Formula; Symmetry; System; Theory; Result; experiment
anhydrous sodium sulfate (Na2SO4); Pc, no. 7; -; a learned potential, on a structure that the potential relaxed and DFT didn't; "volume after relaxation with a machine-learning interatomic potential instead of DFT 15.41 Å^3/atom; MLFF formation energy E_form of the MLFF-optimised structure without DFT re-optimisation -2.009 eV atom⁻¹; ML-potential decomposition energy (negative if stable, structure relaxed by the potential and not by DFT) 69 meV/atom"; "Na2SO4 (Cmcm): volume = 12.57 Å³/atom (diffraction); Na2SO4 (Fddd): formation enthalpy = -1384.5 kJ/mol (298 K)"
KTl2Bi; Fm-3m; -; r2SCAN+rVV10, from the optical spectrum; plasma frequency of the conduction electrons 2.47 eV; -
platinum dibismuthide (PtBi2); Fm-3m, no. 225; -; DFT (r2SCAN); magnetic moment per atom 0.00 μB/atom; -
RbPd2As2; Cmcm; -; DFT (r2SCAN); minimum eigenvalue of the electron-phonon resistivity tensor ρe-ph at room temperature 29.11 μΩ cm; -
Ra2AuSb; Fm-3m, no. 225; -; r2SCAN, of the electrons alone, at long wavelengths; "refractive index n 3.669; optical anisotropy Δn 0.000"; -
LiYCl4; I4_1/a, no. 88; -; r2SCAN+D4; magnetic moment per atom 0.00 μB/atom; -
Li4ZnAl3; R3m, no. 160; -; DFT (r2SCAN); magnetic moment per atom 0.00 μB/atom; -
KNaBeH4; P6_3, no. 173; -; hybrid DFT (HSE06); computed energy gap 5.65 eV; -
cubic perovskite lithium barium fluoride; -; -; r2SCAN, of the electrons alone, at long wavelengths; "refractive index n 1.582; optical anisotropy Δn 0.000"; refractive index = 1.5 (at 589 nm)
lanthanum magnesium titanate (La2MgTiO6); P2_1/m, no. 11; -; DFT-PBEsol; static relative permittivity 49.6; La(Mg0.5Ti0.5)O3 (alloy, P21/c): static permittivity = 27 (ceramic, at microwave frequency, sol-gel derived)
Ba2Ti3O8; P4bm, no. 100; -; DFT (r2SCAN); "volumetric mass density 4.21 g cm⁻³; decomposition energy (negative if stable) 88 meV/atom; E_coh 6.46 eV atom⁻¹"; Ba2Ti3O8 (phase not stated): density = 5.91 g/cm³
La3O3(BO3); Cmc2_1, no. 36; -; DFT (r2SCAN); magnetic moment per atom 0.00 μB/atom; -
Tl3(TeO3)F; R3m, no. 160; -; DFT (r2SCAN); "volumetric mass density 7.88 g cm⁻³; decomposition energy (negative if stable) 34 meV/atom; E_coh 3.42 eV atom⁻¹"; -
Na2SnO2; Pbcn; -; r2SCAN+rVV10; average volume per atom 16.1 Å^3/atom; -
silver gallium telluride (AgGaTe2); Pmc2_1, no. 26; -; hybrid DFT (HSE06); computed energy gap 0.68 eV; AgGaTe2 (chalcopyrite, I-42d): band gap = 1.32 eV (direct)
LaAcBr6; P-6, no. 174; temperature: 300; Boltzmann equation in r2SCAN+rVV10; direction-averaged lattice thermal conductivity κL at room temperature from dispersion-corrected r2SCAN 1.48 W/m-K; -
CaICl2; P2/m, no. 10; -; r2SCAN+rVV10; formation energy -2.02 eV atom⁻¹; -
NaRhSn2; Cmcm, no. 63; -; DFT (r2SCAN); formation energy -0.37 eV atom⁻¹; -
Rb2PbSnO3; R3m, no. 160; -; DFT (r2SCAN); "volumetric mass density 5.38 g cm⁻³; decomposition energy (negative if stable) 31 meV/atom"; -
ScMgRh2; Fm-3m; -; phonons alone in r2SCAN, at 300 K; electron MFP at room temperature from r²SCAN 22.5 nm; -
Y2PPo; R-3m, no. 166; -; r2SCAN+rVV10; average volume per atom 26.6 Å^3/atom; -
ZnGa2AsP2H3Se; Pm; -; hybrid DFT (HSE06); computed energy gap 2.45 eV; -
HfSb; P2_13, no. 198; -; DFT (r2SCAN); formation energy -0.61 eV atom⁻¹; -
RbSr(CO3)F; P-6m2; -; hybrid DFT (HSE06); computed minimum vertical gap between the valence and conduction bands 5.96 eV; -